compound & space group & case & method & result & lab value \\
\hline
Ca$_3$Mo$_2$O$_7$ & Cc, No. 9 & - & r²SCAN+U & formation energy -2.74 eV per atom & - \\
Dy$_4$Bi$_3$Te & I4/mmm, No. 139 & - & r²SCAN+rVV10 & formation energy -1.25 eV per atom & - \\
Li$_2$Co$_3$O$_6$ & Cc, No. 9 & - & r²SCAN+U+rVV10 & largest atomic moment 1.00 μB; magnetisation 0.00 T; lead of parallel spins over the best other order -5 meV per magnetic atom & - \\
β-strontium cyanamide & - & - & hybrid DFT (HSE06) & formation energy -0.86 eV per atom & SrCN2 (phase not stated): formation enthalpy = -72.5 kcal/mol, or -0.786 eV/atom (298 K) \\
FeGe & C2/m & (100) surface & DFT (r2SCAN) & surface energy 1.22 J/m² & - \\
urea (CH$_4$ON$_2$) & - & - & at 0 K, r²SCAN & largest clamped Pockels coefficient r 0.43 pm/V; largest clamped n³r 1.4 pm/V; largest clamped n³r over the permittivity along the field 0.46 pm/V & - \\
KCu$_4$Se$_3$ & P4/mmm, No. 123 & - & DFT (r2SCAN) & shear modulus 16 GPa; Young's modulus 44 GPa & shear modulus = 13 GPa (polycrystal, from ultrasonic sound velocities) \\
Rb2Ta3Br9 & C2/m & - & an independent-particle absorption spectrum (r²SCAN, shifted to HSE06's gap) & computed height of the onset of absorption above the band gap 0.11 eV; birefringence at 589 nm 0.921; refractive index at 589 nm 3.42 & - \\
CaCrF$_5$ & C2/c, No. 15 & - & r²SCAN+U & highest vibration at Γ, without the longitudinal shift 623 cm⁻¹; share of the strongest infrared line in the strength of all 30 %; strength of the strongest infrared line 715 km/mol per formula unit; strength per volume of all the infrared lines 24.07 km/mol per Å³; frequency of the strongest infrared line 567 cm⁻¹ & - \\
Y4SiTe3 & Cmmm & - & DFT (r2SCAN) & density 5.58 g/cm³; energy above competing phases 8 meV/atom; states at Fermi level 0.39 per eV per atom & - \\
scheelite YLF & - & spin polarization neglected & r²SCAN+U & volume 11.9 Å³ per atom & LiYF4 (I41/a): volume = 11.93 Å³/atom (diffraction) \\
thorite (thorium silicate) & - & - & hybrid DFT (HSE06) & highest vibration at Γ, without the longitudinal shift, in HSE06 928 cm⁻¹; strength of the strongest infrared line in HSE06 2430 km/mol per formula unit; strength per volume of all the infrared lines in HSE06 72.96 km/mol per Å³; share of the strongest infrared line in the strength of all, in HSE06 41 %; frequency of the strongest infrared line in HSE06 832 cm⁻¹ & - \\
CsLi$_2$P & Pmmn, No. 59 & - & r²SCAN+rVV10 & formation energy -0.66 eV per atom & - \\
Ti$_3$InC$_2$ MAX phase & - & - & r²SCAN, at 300 K with vibrations & volume at 300 K with vibrations by r2SCAN 13.52 Å³ per atom & - \\
Sr$_3$GeN$_3$ & R$\bar{3}$, No. 148 & - & DFT (r2SCAN) & lattice thermal conductivity along a at 300 K by the Boltzmann equation in r2SCAN 4.94 W/(m K); lattice thermal conductivity along b at 300 K by the Boltzmann equation in r2SCAN 4.94 W/(m K); lattice thermal conductivity along c at 300 K by the Boltzmann equation in r2SCAN 4.39 W/(m K); free path beyond which half of the heat is carried at 300 K by the Boltzmann equation in r2SCAN 57.1 nm; mean lattice thermal conductivity with one isotope of each element at 300 K by the Boltzmann equation in r2SCAN 4.78 W/(m K); share of the heat-carrying phonons' scattering that is by four-phonon collisions at 300 K by the Boltzmann equation in r2SCAN 4.0 % & - \\
NbMo & Pm$\bar{3}$m, No. 221 & - & DFT (r2SCAN) & root-mean-square Fermi velocity 9.02 10⁵ m/s; plasma frequency along a 8.41 eV; plasma frequency along b 8.41 eV; plasma frequency along c 8.41 eV & - \\